Simulation summary

NaLiTaNbO$_6$ (R3) ((2+2) SL) was studied in MACE-MPA-0+D3(BJ) (machine-learned potential), where its cell volume per atom equals 11 Å3/atom.

Na$_2$TaNbO$_6$ (R3) was studied in DFT-r2SCAN, where its cell volume per atom equals 12 Å3/atom.

Within DFT-r2SCAN, ZrTiN2 (P-6m2) (1 + 1 superlattice) is found to have a cell volume per atom of 11 Å3/atom.

CdHgZn2Te4 (P3m1) (2 + 2 superlattice) was studied in DFT-PBEsol, where its cell volume per atom equals 31 Å3/atom.

Within MS2, GaBIn2P4 (P-4m2) (1 + 1 superlattice) is found to have a cell volume per atom of 20 Å3/atom.

AlInB$_2$Sb$_4$ (P$\bar{4}$m2) ((2+2) SL) was studied in MACE-MPA-0 (machine-learned potential) (remark: doubtful: it relaxed to a cell whose proportions differ from the given one's by over 8%), where its cell volume per atom equals 25 Å3/atom.

As measured, ZrN (Fm-3m) has a volume of 11.99 Å³/atom (diffraction). zirconium nitride (ZrN) (P6$_3$/mmc) was studied in PW91, where its cell volume per atom equals 12 Å3/atom.

Fe$_4$Co$_2$AgAu (Pmmm) ((1+1) SL) was studied in PET-OMat-S (machine-learned potential), where its cell volume per atom equals 13 Å3/atom.

CaAl$_2$PbSi (P3m1) was studied in DFT-PBE, where its cell volume per atom equals 24 Å3/atom.

Within PET-OMAD-S (machine-learned potential), W2HfTiO8 (Pmmm) (1 + 1 superlattice) is found to have a cell volume per atom of 11 Å3/atom.

Within DFT-PBE, SnPbSTe (Pm) ((3+3) SL) is found to have a cell volume per atom of 32 Å3/atom.

TiWCo$_4$ (F$\bar{4}$3m) was studied in EAM (force field), where its cell volume per atom equals 13 Å3/atom.

Within MACE-MPA-0 (machine-learned potential), NiAuMgZn (P4/mmm) ((2+2) SL) is found to have a cell volume per atom of 15 Å3/atom.

Within DFT-PBE, Pd$_2$GeSi (Pmc2$_1$) is found to have a cell volume per atom of 16 Å3/atom.

HfTiNbN$_3$ (P3m1) was studied in r2SCAN+rVV10, where its cell volume per atom equals 11 Å3/atom.

Within DFT-PBE, Sc$_2$In$_2$AlGaN$_6$ (Cm) ((1+1) SL) is found to have a cell volume per atom of 14 Å3/atom.

Within MACE-MPA-0+D3(BJ) (machine-learned potential), HfTiSi$_2$C$_4$ (P3m1) ((1+1) SL) is found to have a cell volume per atom of 12 Å3/atom.

ZnGeAsP (P-4) (2 + 2 superlattice) was studied in DFT-r2SCAN, where its cell volume per atom equals 21 Å3/atom.

HfTiC$_2$ (P4/mmm) was studied in PET-MAD-S 1.6 (machine-learned potential), where its cell volume per atom equals 11 Å3/atom.

AlZnFe$_2$Co$_4$ (P4/mmm) ((2+2) SL) was studied in SevenNet-0 (machine-learned potential), where its cell volume per atom equals 12 Å3/atom.

BaSrW$_2$O$_6$ (P4/mmm) was studied in PET-OMat-S (machine-learned potential), where its cell volume per atom equals 14 Å3/atom.

HfTiSiGe (Pm) was studied in DFT-PBE, where its cell volume per atom equals 17 Å3/atom.

MnAlSi (P4/nmm) was studied in SevenNet-0 (machine-learned potential), where its cell volume per atom equals 14 Å3/atom.

TaVNbCN$_2$ (Amm2) ((2+2) SL) was studied in PET-MAD-S 1.6 (machine-learned potential), where its cell volume per atom equals 11 Å3/atom.

Within vdW-DF-C09, LiSbS$_2$ (P4/mmm) is found to have a cell volume per atom of 20 Å3/atom.

BaSrZrSnO$_6$ (P4/mmm) ((2+2) SL) was studied in MACE-MPA-0+D3(BJ) (machine-learned potential), where its cell volume per atom equals 14 Å3/atom.

Within rev-vdW-DF2, WMoSe$_2$S$_2$ (P3m1) is found to have a cell volume per atom of 19 Å3/atom.

Within DFT-PBE, CdHgSSe (R3m) is found to have a cell volume per atom of 28 Å3/atom.

Within DFT-PBE, MgZnO2 (P3m1) (1 + 1 superlattice) is found to have a cell volume per atom of 12 Å3/atom.

Within DFT-PBEsol, InGa$_2$N$_2$Sb (Imm2) is found to have a cell volume per atom of 17 Å3/atom.

Within DFT-PBE, BaSrPt2AsP (P-3m1) (2 + 2 superlattice) is found to have a cell volume per atom of 25 Å3/atom.

Cd$_2$MgZnS$_2$Se$_2$ (P3m1) ((3+3) SL) was studied in MACE-MPA-0 (machine-learned potential), where its cell volume per atom equals 26 Å3/atom.